Simulation summary

tetragonal UNiP2 (space group P4/nmm) / DFT-PBEsol / lowest Γ-point phonon frequency excluding acoustic modes (imaginary reported as negative): 78.78 1/cm
ZrCoGe2 (space group P4/nmm) / DFT-r2SCAN / volume: 16 Å³ per atom
tetragonal RbMnBi (space group P4/nmm) / DD-RSH-CAM / calculated lowest direct bandgap: 1.042 eV / maximum local spin moment: 4.595 Bohr magnetons [measured: ordered moment = 4.24 μB (powder, for Mn, 4.2 K, neutron diffraction)]
Sb2Te3 (space group I41md) / PBEsol+D3 / DOS within ~0.2 eV of E_F: 0.195 states/eV per atom
trigonal Ge4Si5C3 (space group P3m1) / GFN1-xTB (tight binding) / DOS within ~0.4 eV of E_F: 0.134 states/eV per atom
RhPtAl2 (space group P4/mmm) / DFT-r2SCAN / heat of formation: -1.1 eV/atom
Fe5Pt4Ni (space group P4/mmm), -1.5% uniaxial strain along [001] / PET-OMat-S (machine-learned potential) / volume: 13 Å³ per atom
rhombohedral Ba2RhAu (space group R3m) / DFT-PBEsol / volume: 37 Å³ per atom